When a neutral Ir vacancy in VWIr2 in P4/mmm (32-atom cell) is calculated with DFT (r2SCAN), the mean outward NN displacement Δr around the defect is -0.005 Å and the largest atomic shift in the host crystal is 0.144 Å.
When a neutral C interstitial in Ni₃Cu₂Ge₂ in R3̄m (supercell size: 28 atoms) is calculated with DFT (r2SCAN), the largest atomic shift in the host crystal is 1.096 Å.
We ran DFT (r2SCAN) on Nb₃TaGa₄O₁₆ in C2 and found that its ΔEf is -2.6 eV atom⁻¹.
We ran r²SCAN+rVV10 on an isolated sheet of Pb₄O₂SBr₂ in C2/m (2-layer) and found that its ionization energy is 5.7 eV.
When Nb₂ZrCaO₈ in I4̄m2 is calculated with SevenNet-l3i5 (machine-learned potential), the C11 is 203.0 GPa, the C12 is 70.98 GPa, the C13 is 79.02 GPa, the C33 is 254.8 GPa, the C44 is -7.40 GPa and the largest normal-mode wavenumber at the simulation cell's Brillouin-zone center is 878.2 cm-1.
We ran HSE12s on TiBaH₄ in R3̄m and found that its electronic DOS in a window of about ±0.2 eV centered on the Fermi energy is 0.321 states/eV per atom.
We ran hybrid DFT (HSE06) on y-yttrium disilicate and found that its cell length a is 5.048 Å, its lattice parameter b is 8.065 Å and its lattice constant c is 7.346 Å. Experiment gives it a = 5.036, b = 8.065, c = 7.327 Å (single crystal, single-crystal X-ray diffraction, on the paper's own axes).
When Mn on the Sc site in CdSc₂Se₄ in I4₁/amd (site fraction 1/8) is calculated with DFT-PBEsol (remark: doubtful: the moment doesn't fit the electron count, so bands are partly filled on this k-mesh), the total magnetization of the cell is 3.889 μ_B and the maximum spin magnetic moment on a single atom is 3.645 μ_B.
We ran hybrid DFT (HSE06) on neutral interstitial Ti in Mo₃TiTe₈ in P6̄m2 (36-atom cell, μi = μi(pure element)) (remark: doubtful: it includes the strain energy of another functional's geometry) and found that its ΔEf is 0.8 eV.
We ran DFT-PBEsol on RhPSe in P213 and found that its threshold energy for strong absorption (10 per micrometer) is 1.677 eV, its reflectivity at 589 nm is 52.20 %, its index of refraction at 589 nm is 5.411, its extinction coefficient at 589 nm is 2.045, its index of refraction at 193 nm is 1.212 and its extinction coefficient at 193 nm is 2.012.
When Ga on the Al site (next to 6 Al, 3 Co, 4 Ir and 1 Pt) in Al₅PtCo₂Ir₂ in P1̄ (site fraction 1/15) is calculated with DFT (r2SCAN), the substitution energy is 1.0 eV.
When an Al₅W₂(100) slab in P4/mbm (13.7 Å thick layer) is calculated with HISS (remark: doubtful), the electronic DOS in a window of about ±0.2 eV centered on the Fermi energy is 0.348 states/eV per atom.
When the (110) surface of Ta2S3 in P21/m (5.7 Å film) is calculated with DFT-PBEsol, the electronic DOS in a window of about ±0.2 eV centered on the Fermi energy is 0.259 states/eV per atom.
We ran PET-OMat-S (machine-learned potential) on a neutral Pt vacancy in ZrIrPt2 in P4/mmm (32-atom cell, from the pure elements) and found that its ΔEf is 2.5 eV.
When a Ga₆P₅As(101̄0) slab in P31m (11.6 Å thick layer) is calculated with DFT-PBEsol, the theoretical minimum vertical band gap is 1.627 eV.
When a Zn₂Rh₂Y(100) slab in P4/mbm (18.0 Å thick layer) is calculated with DFT-PBEsol, the theoretical bandgap is 0.0 eV.
When Au2Sn2Sb in Cmc21 is calculated with DFT (r2SCAN), the cell length a is 4.339 Å, the lattice parameter b is 12.82 Å and the lattice constant c is 9.601 Å.
We ran r²SCAN-L on a neutral missing Pt atom (12-fold site) in Pt₃YP in I4mm (supercell size: 25 atoms) and found that its electronic DOS in a window of about ±0.4 eV centered on the Fermi energy is 0.484 states/eV per atom.
We ran DFT (r2SCAN) on Zn on the Mn site in AlMnLa₃S₇ in P6₃ (site fraction 1/4) (remark: not the ground state) and found that its substitution energy is 0.7 eV.
When Nb₂TiC₂ in C2/c is calculated with DFT-PBEsol, the average volume per atom is 13 Å^3/atom.
We ran DFT (r2SCAN) on a Ta₄CN₃(112̄0) slab in P6̄m2 (5.9 Å thick layer) and found that its theoretical bandgap is 0.0 eV.
We ran optB88-vdW on a neutral Pd-on-Zr antisite in PdZr₂Si₂ in P4/mbm (40-atom cell, μi = μi(pure element)) (remark: doubtful: it includes the strain energy of another functional's geometry) and found that its ΔEf is 1.6 eV.
When Hg₄CdZn₄MgSe₄Te₆ in P1 is calculated with PET-MAD-S 1.6+D3(BJ) (machine-learned potential), the polycrystalline transverse sound velocity is 1.648 km/s and the Debye temperature derived from elastic moduli is 178.5 K.
We ran HSE12 on YMg₃Ca₂ in P4/mmm and found that its electronic DOS in a window of about ±0.4 eV centered on the Fermi energy is 0.678 states/eV per atom.